CsRbPtCl6 in F-43m by GW (G₀W₀@PBEsol) -> calculated bandgap 4.20 eV
Th2CeO6 in Immm by HSE06 -> calculated bandgap 3.49 eV
YNbO4 in P21 by GW (G₀W₀@PBEsol) -> calculated bandgap 4.05 eV [observed: YNbO4 (C2/c): band gap = 4.1 eV (powder, absorption edge and luminescence excitation)]
AlBN₂, (112̄0)-oriented film, about 7 Å thick, with P for the outermost N by HSE06@PBE -> calculated bandgap 2.78 eV
orthorhombic germanium(II) sulfide in Pnma, freestanding sheet, 1 layer by HSE06@PBE -> calculated bandgap 2.27 eV [observed: GeS (Pnma): band gap = 1.6 eV (nanostructure, 60 layers, absorption edge)]
argutite (germanium oxide), (1 0 0) face, 11.2 Å film by r²SCAN -> calculated bandgap 2.31 eV [observed: bulk GeO2 (rutile, P42/mnm): band gap = 4.68 eV]
ordered Ge₀.₅Si₀.₅O₂ in Cmmm, (0 1 0) face, 12.3 Å film by PBEsol -> calculated bandgap 2.33 eV
HfO₄V in P2₁ by vdW-DF-cx -> calculated bandgap 0.00 eV
MoO2 in Fd-3m, (001) surface, 8.1 Å film by BLYP -> calculated bandgap 0.00 eV
Hf₂Se₆Zr in R3̄, freestanding sheet, 2 layers by HSE06@PBE -> calculated bandgap 1.17 eV
alpha-cristobalite-like CO2 in P41212, (001) surface, 4.2 Å film by PBEsol -> calculated bandgap 5.37 eV
Ca₂CdCuMg₂S₆ in P31m by r²SCAN+D4 -> calculated bandgap 0.00 eV
delta-AuSn, (101̄0) face, 11.5 Å film by r²SCAN+D3(BJ)-ATM -> calculated bandgap 0.00 eV [observed: bulk AuSn (B8_1, P63/mmc): band gap = 0 eV (a metal, no gap)]
Li2NbBiO6 in R-3 by HSE06@PBE -> calculated bandgap 2.69 eV
PdTe (palladium monotelluride), (112̄0)-oriented film, about 10 Å thick by HSE06 -> calculated bandgap 0.00 eV
Ge₂MoSi₂Ta, (100)-oriented film, about 8 Å thick (on the ordered crystal's own axes), with Ti for the outermost Ge by WC -> calculated bandgap 0.00 eV
GeHfO₈SiSn in Cmm2 by HSE06@PBE -> calculated bandgap 3.94 eV
CoNiSi₄ in P4/nmm, (1 0 0) face, 3.8 Å film by PBE -> calculated bandgap 0.00 eV
ordered PbTe₀.₅Se₀.₅ in Pmc2₁, (1 1 0) face, 12.9 Å film by LDA -> calculated bandgap 0.62 eV [observed: bulk PbTe0.5Se0.5 (alloy, Fm-3m): band gap = 0.3 eV (300 K, optical gap)]
β-gallium monoselenide by LDA -> calculated bandgap 0.82 eV [observed: band gap = 2.09 eV (hexagonal)]
AlBNAs in R3m, (11-20) surface, 6.5 Å film by HSE06@PBE -> calculated bandgap 1.98 eV
InGaS2 in P63mc, sheet, 2 layers by HSE06+D3(BJ) -> calculated bandgap 2.39 eV
CsAg3Cl4 in Pm-3m by PBE+D3(BJ) -> calculated bandgap 1.19 eV
Ge2Se3S in P1 by optB88-vdW -> calculated bandgap 1.53 eV